First-principles data

HSE06 run on Zr2N2S (space group P-3m1), +1% biaxial strain in the (0001) plane finished: calculated direct gap Eg,dir = 2.599 eV
AM05 run on 3R-silver indium oxide, (0001)-plane biaxial strain: +3.6%, cell clamped out of plane (remark: doubtful: the gap is so narrow that the bands may be crossed or inverted) finished: calculated direct gap Eg,dir = 0.753 eV; vs experimental value: unstrained AgInO2 (3-layer polytype, R-3m): smallest direct gap 3.0 eV (powder, diffuse reflectance)
PBEsol run on antifluorite Li2Se (space group Fm-3m) finished: calculated direct gap Eg,dir = 3.367 eV
GLLB-SC run on w-aluminum nitride, (10-10)-plane biaxial strain: +1% finished: calculated direct gap Eg,dir = 6.341 eV; vs experimental value: unstrained AlN (adamantine, P63mc): band gap 6.2 eV (300 K)
optB88-vdW run on zinc aluminate spinel (space group Fd-3m), under 6 GPa pressure finished: calculated direct gap Eg,dir = 4.484 eV
PBEsol run on NaCl-type potassium iodide finished: calculated direct gap Eg,dir = 3.860 eV; vs experimental value: band gap 6.0 eV (rocksalt)
PBEsol run on rutile MgF2 (space group P42/mnm) finished: calculated direct gap Eg,dir = 6.915 eV; vs experimental value: optical gap 11.8 eV (single crystal, approximate one-photon absorption edge)
LDA run on ZnCdTe2 (space group P3m1) finished: calculated direct gap Eg,dir = 0.751 eV